Computed values

* tetragonal CeRu4Sn6 (001) (I-42m, #121), 9.7 Å thick film: N12 workfunction 4.29 eV
* (1 1 0) MgRh<sub>5</sub>Ti<sub>4</sub> surface (P4/mmm, #123), 4.4 Å thick: HSE06 density of electronic states g(E) within roughly 0.2 eV on either side of the Fermi level 0.525 states/eV per atom
* tetragonal silver indium sulfide, Ti<sub>In</sub>, 1 in every 10 substituted: LDA (remark: doubtful: it includes the strain energy of another functional's geometry) substitution energy E<sub>sub</sub> -1.16 eV
* Au<sub>3</sub>BiMg<sub>4</sub> (R-3m, #166): PBEsol ΔH<sub>f</sub> -0.44 eV per atom
* BaVAsO6 (P312), neutral Li interstitial, 27-atom cell: r2SCAN largest displacement magnitude among host-lattice atoms 0.134 angstrom
* Sb<sub>2</sub>Se<sub>2</sub>Te (R3m, #160), As<sub>Se</sub> (6-fold site), 1 in every 14 substituted: optB88-vdW calculated maximum bandgap in the neighbourhood of the Fermi energy 0.328 eV, calculated energy gap between occupied and unoccupied states 0.000 eV
* Ta5W3 (P4/mmm), (110) surface, 6.8 Å film: r2SCAN (remark: doubtful) density of electronic states g(E) within roughly 0.2 eV on either side of the Fermi level 0.822 states/eV per atom
* BiBrMnSe<sub>2</sub>, (001) film, ~13 Å thick: HSE12 (remark: not the ground state) largest atomic spin magnetic moment 4.577 Bohr magnetons
* PbCdSnS3 (P3m1), (11-20) surface, 6.0 Å film: PBEsol+D3 calculated smallest direct gap 0.623 eV
* MgPb2S2Se (P-3m1), (10-10) surface, 14.0 Å film: HSE06 conduction band minimum below the vacuum level 3.79 eV
* Ag<sub>4</sub>Al<sub>6</sub>Ca (P-6m2, #187), Cd<sub>Ag</sub> (9-fold site), 1 in every 12 substituted: r2SCAN lattice constant a 7.474 angstrom, c lattice constant 4.206 angstrom, mean distance between the dopant and its 9 nearest neighbours 2.743 angstrom, per-atom volume change ΔV/V<sub>0</sub> 1.042 %
* (1 1 0) MoNi<sub>2</sub>Ti<sub>3</sub> surface (P4/mmm, #123), 4.4 Å thick: r2SCAN+rVV10 workfunction 4.30 eV
* Ge<sub>3</sub>MoSiW (Amm2, #38): WC density of electronic states g(E) within roughly 0.4 eV on either side of the Fermi level 0.225 states/eV per atom
* ClI<sub>2</sub>InPb (Cmcm, #63), sheet, 3 monolayers: rVV10 (remark: doubtful) direction-averaged hole mass m<sub>h</sub> (harmonic mean) 0.870 m_0
* CuF<sub>11</sub>NaZr<sub>2</sub> (P-1, #2), Ar<sub>i</sub><sup>0</sup>, 30-atom host supercell: HSE06 (remark: doubtful) calculated maximum bandgap in the neighbourhood of the Fermi energy 5.017 eV
* Pt<sub>3</sub>Se<sub>4</sub>Te<sub>2</sub>, V<sub>Te</sub><sup>0</sup> (site 2 of 2) in a sheet, 27-atom host supercell: HISS calculated maximum bandgap in the neighbourhood of the Fermi energy 0.401 eV, calculated energy gap between occupied and unoccupied states 0.401 eV
* (0 0 1) Ca<sub>2</sub>N<sub>2</sub>Rh surface (I4/mmm, #139), 6.1 Å thick: PBEsol+DMFT maximum PM-phase persistent d-shell moment 0.378 Bohr magnetons, max. instantaneous d moment 1.291 Bohr magnetons, quasiparticle mass enhancement 1/Z 1.299
* (10-10) CoNi<sub>3</sub>Pt<sub>2</sub> surface (P-3m1, #164), 4.6 Å thick: r2SCAN+rVV10 magnetic moment 0.93 μB/atom
* LaScO3 (P21/m): HSE06 calculated band gap E<sub>g</sub> 5.33 eV; vs expt.: LaScO3 (Pnma): band gap 6.0 eV (onset of optical conductivity)
* IrCuS3 (C2/m): r2SCAN average distance d<sub>avg</sub> from S to the 3 nearest atoms 2.313 angstrom
* (1 1 0) Fe<sub>4</sub>Pt surface (I4/m, #87), 9.2 Å thick: HISS magnetic moment 2.59 μB/atom
* AlCa<sub>2</sub>Cu<sub>4</sub>Ge<sub>3</sub> (P-4m2, #115): LDA density of electronic states g(E) within roughly 0.4 eV on either side of the Fermi level 0.392 states/eV per atom
* (0 0 1) AlCaGa<sub>2</sub>InIr surface (Pmma, #51), 7.1 Å thick: PBEsol surface energy γ 1.09 J m-2
* Ca<sub>2</sub>LiNTe (P4/mmm, #123), V<sub>Te</sub><sup>0</sup>, 30-atom host supercell: HSE06 calculated maximum bandgap in the neighbourhood of the Fermi energy 0.771 eV, calculated energy gap between occupied and unoccupied states 0.771 eV